DFT results

We ran r²SCAN on fluorite calcium difluoride and found that its average volume per atom is 13.4 Å^3/atom. Measurements on it find a volume of 13.59 Å³/atom (298 K, diffraction).

When SiGeO4 in Cmmm (+3% uniaxial strain along [001], other dimensions held) is calculated with GGA-PBE, the lowest optical-branch frequency at the BZ center (negative for an imaginary mode) is 198.8 cm⁻¹ and the relative permittivity εr (electronic contribution, averaged over directions) is 4.116.

We ran GGA-PBE on Ba₂ZrPbO₆ in Fm3̄m (under biaxial strain of -3% in the (001) plane, other dimensions fixed) and found that its computed minimum vertical band gap is 2.692 eV.

We ran GGA-PBE on δ-hafnium(III) nitride ((001) in-plane biaxial strain of -1.6%) and found that its average volume per atom is 11.4 Å^3/atom. As measured, unstrained HfN (Fm-3m) has a volume of 11.53 Å³/atom (diffraction).